Simulation summary

r²SCAN predicts that UAlGe2 [P4/mmm] has a net spin moment of 0.00 μB per atom.
r2SCAN+rVV10 predicts that Sr5Sb3 [P63/mcm] has a net spin moment of 0.12 μB per atom.
r2SCAN+rVV10 predicts that anti-Ruddlesden-Popper Sr4P2O [I4/mmm] has a net spin moment of 0.00 μB per atom.
HSE06 gives Ga4ZrO8 [C2/m] a net spin moment of 0.00 μB per atom.
r²SCAN predicts that BaGd2Se6 [Immm] has a net spin moment of 0.00 μB per atom.
r²SCAN gives Ta4Co4Si7 [I4/mmm] (remark: the magnetic order is undecided) a net spin moment of 0.00 μB per atom.
r2SCAN+rVV10 predicts that K4Zr5O12 [P-3m1] has a net spin moment of 0.00 μB per atom.
r2SCAN+U predicts that orthorhombic InVO4 has a net spin moment of 0.00 μB per atom.
r2SCAN+rVV10 gives Na7Al2Sb5 [P21/m] a net spin moment of 0.00 μB per atom.
r2SCAN+rVV10 gives EuZn5 [P6/mmm] a net spin moment of 0.00 μB per atom.
r²SCAN predicts that NdSb [Fm-3m] (remark: 4f moments left out) has a net spin moment of 0.00 μB per atom. As measured, it has a saturation moment per atom of 1.405 μB (single crystal, in a saturating field, 1.8 K, high-field magnetization).
r²SCAN gives Co3CdN [Pm-3m] a net spin moment of 0.75 μB per atom.
HSE06 predicts that Sr7Ag8In(AsO4)8 [P1] has a net spin moment of 0.00 μB per atom.
r2SCAN+rVV10 predicts that LaCuSe2 [P21/c] has a net spin moment of 0.00 μB per atom.
r²SCAN gives UCuSb2 [P21/m] (remark: the magnetic order is undecided) a net spin moment of 0.66 μB per atom.
r²SCAN predicts that Ni7Ir3 [C2/m] has a net spin moment of 0.81 μB per atom.